Computed values

* Cs2SrMgI2Br4 (I4/mmm): r2SCAN meta-GGA (remark: without LO-TO splitting) highest zone-center phonon frequency 226 cm-1
* anti-Ruddlesden–Popper Bi₂Ca₄O: PBEsol+D3(BJ) (remark: without LO-TO splitting) highest zone-center phonon frequency 345 cm-1
* InCoIrTi (F4̄3m), cell parameters taken from ScIrCoIn: r2SCAN meta-GGA (remark: without LO-TO splitting) highest zone-center phonon frequency 203 cm-1
* IrTiP (F4̄3m), P = 2 GPa: HSE06 hybrid DFT (remark: without LO-TO splitting) highest zone-center phonon frequency 308 cm-1
* B₄AlSb₃As₂ (Imm2): r2SCAN meta-GGA (remark: without LO-TO splitting) highest zone-center phonon frequency 615 cm-1
* Al₄Ir₅RuMo₂ (I4/mmm), uniaxial strain ∥ [100]: +1.6%, transverse dimensions constant: DFT (PBEsol) (remark: without LO-TO splitting) highest zone-center phonon frequency 379 cm-1
* CuAg (Pm3̄m), cell parameters taken from PdCu: r2SCAN meta-GGA (remark: without LO-TO splitting) highest zone-center phonon frequency 228 cm-1
* ordered GaSe₀.₇₅S₀.₂₅ (P6₃mc), under biaxial strain of -2.4% in the (0001) plane: rVV10 (remark: without LO-TO splitting) highest zone-center phonon frequency 324 cm-1; vs expt.: unstrained GaSe0.75S0.25 (alloy, P-6m2): highest zone-centre phonon 324.9 cm⁻¹ (300 K, Raman scattering)
* W3Ta (P4/mmm): r2SCAN meta-GGA (remark: without LO-TO splitting) highest zone-center phonon frequency 218 cm-1
* Cs2Sn2BrCl5 (Cm): PET-MAD-S 1.6 (machine-learned potential) (remark: without LO-TO splitting) highest zone-center phonon frequency 261 cm-1
* ZnMoNb₂ (P4/mmm), uniaxial strain ∥ [110]: -2.25%, transverse dimensions constant: PET-OMat-S (machine-learned potential) (remark: without LO-TO splitting) highest zone-center phonon frequency 245 cm-1
* PbNi₄Sc (Cmmm), cell parameters taken from ScNi₄Ga: DFT (PBEsol) (remark: without LO-TO splitting) highest zone-center phonon frequency 436 cm-1